Computed values

formula  space group  case  method  remark  ionization energy [eV]  measured
Cd4ZnS5(010) slab  Imm2  10.2 Å film  hybrid DFT (HSE06)  -  6.6  -
Sr2ScBiO6  R-3  (11-20) surface, 8.7 Å film  DFT (PBEsol)  -  6.0  -
ScIn2N3(010) slab  Immm  7.0 Å film  SCAN+rVV10  -  4.3  -
Sr2OPo  P4/nmm  (100) surface, 9.6 Å film  r2SCAN+D3(BJ)  -  3.7  -
In5GaSe3S3  Cm  sheet, 2 layers  HSE06+D3  doubtful  6.3  -
SrO2(100) slab  Immm  6.3 Å film  hybrid DFT (HSE06)  -  3.9  -
BaCaAs2(11-20) slab  P-6m2  9.4 Å film  hybrid DFT (HSE06)  -  2.8  -
CaZnTeO5  C2/c  (010) surface, 9.2 Å film  DFT (r2SCAN)  -  6.4  -
ceria (CeO2)  -  (111) facet, 15.6 Å film  DFT (r2SCAN)  -  6.6  CeO2 (Fm-3m): ionisation energy 7.55 eV (film, (111) face, photoelectron spectroscopy)
2H-WTe2  P63/mmc  sheet, 4 layers  DFT-LDA  -  4.9  -
KSnF3(10-11) slab  R-3  21.4 Å film  DFT-LDA  -  5.2  -
Sc2Sb2Se3Te3  -  2D sheet  DFT (r2SCAN)  doubtful  5.1  -
Cd2Hg2STe3  Cm  (010) surface, 9.0 Å film  DFT (r2SCAN)  -  5.5  -
LuTlPo2(11-20) slab  R-3m  8.8 Å film  WC  -  4.4  -
Hg5Se3Te2  Imm2  (100) surface, 8.9 Å film  hybrid DFT (HSE06)  doubtful: the cells may differ in a second way, such as a distortion that only some of them made, so their differences needn't come from the stated change  5.6  -
GeO2  -  thin (001)-oriented layer, about 10 Å thick, with Te for the outermost O  DFT (PBEsol)  -  5.5  -
Zn2CdS3  Cmc21  (110) surface, 5.8 Å film  DFT (PBEsol)  -  6.1  -
CsLiCdTe2(100) slab  I-4m2  6.9 Å film  DFT (PBEsol)  -  4.3  -
LaTaO4(110) slab  Cmc21  11.4 Å film  GAM  -  5.6  -
MgNb2S4  Pnnm  (001) surface, 6.7 Å film  r2SCAN+rVV10  -  4.2  -
AlSe  P63mc  2D sheet, 1 layer  DFT-LDA  -  6.1  -
SnGeSe2  P21/c  sheet, 1 layer  TM  -  4.6  -
KNaZnO2(001) slab  C2/c  8.9 Å film  r2SCAN+rVV10  -  3.8  -
TlOCl  Pmmn  sheet, 1 layer  DFT-LDA  -  7.6  -